How well do first-principles methods describe α-Ti (P63/mmc)?

Plasma energy. In the lab it is 2.52 eV (Drude fit by eye to infrared optical constants). Calculations give 3.944 eV with PBEsol, 3.824 eV with PW91, 3.959 eV with LDA (VWN), 3.916 eV with MS1, 3.704 eV with RPBE, 3.948 eV with LDA, 3.813 eV with PBE, 3.852 eV with MS-B86bl, 3.891 eV with optB86b-vdW, 3.942 eV with revPBE, 3.94 eV with WC, 3.938 eV with vdW-DF-cx, 3.907 eV with r²SCAN and 3.94 eV with TPSS.

C12. Measurements give 90 GPa (experimental value quoted from Landolt-Börnstein). Calculations give 89.14 GPa with r²SCAN, 83.5 GPa with SCAN, 119 GPa with GFN1-xTB (tight binding), 88.7 GPa with PBE+D3, 70 GPa with B3LYP, 80.59 GPa with MEAM (force field), 83.4 GPa with BEEF-vdW, 85.4 GPa with optB86b-vdW, 79.09 GPa with PET-OMAD-S (machine-learned potential), 83.1 GPa with MS2, 76.5 GPa with PBE0, 83.9 GPa with HSE06, 92.8 GPa with PBEsol and 94.4 GPa with LDA.

Resistivity at 300 K. Measurements give 39 μΩ cm (polycrystal, 273 K, handbook value). Calculations give 47 μΩ cm with r²SCAN and 51.22 μΩ cm with PBEsol.

Young's modulus. Measurements give 110 GPa (hcp), 116 GPa (hcp, 293 K) and 103 GPa. Calculations give 103.7 GPa with LDA, 198 GPa with HSE06+D3, 140 GPa with SCAN, 146 GPa with OFR2, 153 GPa with LAK, 142 GPa with r²SCAN+D3, 149.4 GPa with GFN1-xTB (tight binding), 177 GPa with B3LYP, 78.29 GPa with PET-MAD-S 1.6 (machine-learned potential), 139 GPa with r²SCAN, 120.4 GPa with PBE, 209 GPa with PBE0, 120.1 GPa with PBEsol and 48.7 GPa with SevenNet-l3i5 (machine-learned potential).

Lattice thermal conductivity at 300 K. In the lab it is 21 W/(m K) (thermal conductivity, 300 K, highest-purity specimen). Calculations give 16 W/(m K) with r²SCAN.

C13. Measurements give 66 GPa (single crystal) and 69 GPa (hcp alpha, single crystal, ultrasonic). Calculations give 78.6 GPa with SCAN, 77.2 GPa with MS2, 82.84 GPa with rev-vdW-DF2, 82.42 GPa with PBEsol, 78.4 GPa with OFR2, 76.12 GPa with PBE, 92.8 GPa with LDA, 79.1 GPa with r²SCAN+D3, 76.4 GPa with r²SCAN, 68.72 GPa with EAM (force field), 75.5 GPa with BLYP, 75.1 GPa with HSE06, 84.2 GPa with HSE06+D3 and 69.5 GPa with PBE0.